Simulation summary

## WMo3S2Se6 in Cm, no. 8, Bi_{Mo} (site 1 of 3), 1 in 6
r²SCAN+rVV10 results
remark: doubtful
net spin magnetization integrated over the cell: 0.987 μ_B

## C16 Zr2Rh(101) surface, 8.4 Å film
r2SCAN results
work function Φ: 3.68 eV

## MgPbI4 in P-3m1, no. 164, V_{Pb}^×, 24-atom cell, from the pure elements
LDA results
remark: doubtful: it includes the strain energy of another functional's geometry
E_form: 3.38 eV

## zircon-type YPO4
PBE results
VRH shear modulus G: 60.82 GPa
Young's modulus (Voigt–Reuss–Hill average): 158.2 GPa
elastic stiffness coefficient c11: 237.9 GPa
elastic stiffness coefficient c12: 26.67 GPa
elastic stiffness coefficient c13: 90.91 GPa
elastic stiffness coefficient c33: 345.0 GPa

## YScGeSiO7 in P1, no. 1
optB86b-vdW results
remark: doubtful
hole conductivity effective mass (directional harmonic mean): 2.485 m_0

## CdHgSSe in R3m, (11-20) surface, 8.6 Å film
PBE results
EA: 4.66 eV

## AlSc2N3(001) surface in I4/mmm, no. 139, 19.6 Å film
LDA results
E_vac − E_VBM: 3.39 eV

## wurtzite ZnTe in P63mc, no. 186, under +1% of biaxial strain in the (0001) plane
PBE results
a-axis length: 4.403 Å
lattice constant c: 7.109 Å
observed: unstrained ZnTe (P63mc): a = 4.27, c = 6.99 Å (diffraction)

## TiCu2, (001) thin film, about 9 Å thick (on the ordered crystal's own axes), with Co for the outermost Cu
PBEsol results
theoretical bandgap: 0.00 eV

## SrLaGaO4 in I4mm, Zn substituting for Ga, 1 in 5
SevenNet-0 (machine-learned potential) results
ΔE_sub: 1.99 eV

## InVC2(10-10) surface in P63mc, no. 186, 5.9 Å film
optB88-vdW results
remark: doubtful: it includes the strain energy of another functional's geometry
γ_surf: 1.60 J/m²

## V3Si in P42/mmc, no. 131, Ta_{V} (next to 4 Si and 10 V), under +1.5% of biaxial strain in the (001) plane, 16.7% Ta
PBE results
remark: doubtful
electronic density of states near the Fermi level (within about 0.4 eV): 1.097 states/eV per atom